{"formula": "CuSn₂As₃", "sg": "Cc, #9", "xc": "r2SCAN+rVV10", "K_0 [GPa]": 66}
{"formula": "Cu₃Si", "sg": "P6₃/mmc, #194", "xc": "r²SCAN", "K_0 [GPa]": 165}
{"formula": "Hg4InGa7O16", "sg": "Pmc21", "xc": "r2SCAN+rVV10", "K_0 [GPa]": 109}
{"formula": "Ni3Be2Zn2", "sg": "I4/mmm", "xc": "r²SCAN", "K_0 [GPa]": 158}
{"formula": "Na3CuTa4O12", "sg": "R3", "xc": "r²SCAN", "K_0 [GPa]": 165}
{"formula": "W₃Mn₂Al", "sg": "P3̄m1, #164", "xc": "r²SCAN", "K_0 [GPa]": 197}
{"formula": "Na2AlSi3ON5", "sg": "Pc", "xc": "r²SCAN", "K_0 [GPa]": 176}
{"formula": "Ni₄Be₂Zn", "sg": "I4mm, #107", "xc": "PBEsol", "K_0 [GPa]": 196}
{"formula": "NbMo₂BC", "sg": "Cmcm, #63", "xc": "r²SCAN", "K_0 [GPa]": 296}
{"formula": "Ti₂Ge", "sg": "I4/mcm, #140", "xc": "r²SCAN", "K_0 [GPa]": 139}
{"formula": "Ta₂CoNiB₂", "sg": "Pmc2₁, #26", "xc": "PBEsol", "K_0 [GPa]": 299}
{"formula": "D023 ZrAl3", "sg": "I4/mmm", "xc": "r²SCAN", "K_0 [GPa]": 110}
{"formula": "LiTa₄N₃", "sg": "R3̄m, #166", "xc": "r²SCAN", "K_0 [GPa]": 192}
{"formula": "Hf6ZnAl2", "sg": "I4/mmm", "xc": "r²SCAN", "K_0 [GPa]": 116}
{"formula": "Hf₆CoSb₂", "sg": "P6̄2m, #189", "xc": "r²SCAN", "K_0 [GPa]": 134}
{"formula": "HgTe", "sg": "P3₂21, #154", "xc": "r2SCAN+rVV10", "K_0 [GPa]": 27, "experiment": "HgTe (F-43m): bulk modulus = 42.3 GPa"}
{"formula": "CsK₂YNb₂O₈", "sg": "P3̄m1, #164", "xc": "r²SCAN", "K_0 [GPa]": 46}
{"formula": "Nb₆AuIn", "sg": "P4/mmm, #123", "xc": "r²SCAN", "K_0 [GPa]": 165}
{"formula": "CsSc₄Zr₈N₁₅", "sg": "C2/m, #12", "xc": "r²SCAN", "K_0 [GPa]": 88}
{"formula": "Hf₉HgSn₂", "sg": "P6₃/mmc, #194", "xc": "r²SCAN", "K_0 [GPa]": 119}
{"formula": "ZrIn2", "sg": "I41/amd", "xc": "r²SCAN", "K_0 [GPa]": 90}
{"formula": "Ti₆BeGe₂", "sg": "P6̄2m, #189", "xc": "r²SCAN", "K_0 [GPa]": 133}
{"formula": "PbTi₃O₇", "sg": "P2₁/m, #11", "xc": "r²SCAN", "K_0 [GPa]": 151}
{"formula": "SrNiO₃", "sg": "Pnma, #62", "xc": "r²SCAN", "K_0 [GPa]": 96}
{"formula": "Zr₆BeGe₂", "sg": "P6̄2m, #189", "xc": "r²SCAN", "K_0 [GPa]": 114}
{"formula": "ZrTi4N", "sg": "C2/c", "xc": "r²SCAN", "K_0 [GPa]": 135}
{"formula": "MgVO₂", "sg": "Fd3̄m, #227", "xc": "r²SCAN", "K_0 [GPa]": 178}
{"formula": "Sc4Bi3Te", "sg": "Cmmm", "xc": "r2SCAN+rVV10", "K_0 [GPa]": 67}
{"formula": "YRu4Si2", "sg": "P42/mnm", "xc": "r²SCAN", "K_0 [GPa]": 217}
{"formula": "CaHfO3", "sg": "R-3", "xc": "r²SCAN", "K_0 [GPa]": 142}
{"formula": "Sc₆Zn₂N", "sg": "Fm3̄m, #225", "xc": "r²SCAN", "K_0 [GPa]": 81}
{"formula": "NaCa₂IO₆", "sg": "P2₁/c, #14", "xc": "r²SCAN", "K_0 [GPa]": 88}